DFT results

Compound  Space group  System  observed  Method  Result
ordered Ta$_{0.5}$Nb$_{0.5}$Mo  P2/m  -  -  r2SCAN meta-GGA  volume 16.7 Å³ per atom
2H-AlN  -  +1% biaxial strain in the (0001) plane  AlN (P63mc): thermal conductivity = 2.5 W/(cm K) (single crystal, 300 K, grown by sublimation); unstrained AlN (P63mc): thermal conductivity = 170 W/(m K) (packaging ceramic), thermal conductivity = 285 W/(m K) (295 K)  PET-OMat-S (machine-learned potential)  mean lattice thermal conductivity at 300 K 239.1 W/(m K); lattice thermal conductivity across the c axis at 300 K 246.2 W/(m K); lattice thermal conductivity along the c axis at 300 K 224.7 W/(m K); mean lattice thermal conductivity at 300 K with a single isotope of each element 239.3 W/(m K)
TiAgCuAl  P4mm  -  -  r2SCAN meta-GGA  resistivity from phonons at 300 K (in the basal plane) 15.48 μΩ cm; resistivity from phonons at 300 K (along c) 21.12 μΩ cm; electrons' mean free path at 300 K 7.072 nm
RbLiSe  P4/nmm  -  -  DFT-LDA  computed smallest direct gap 2.503 eV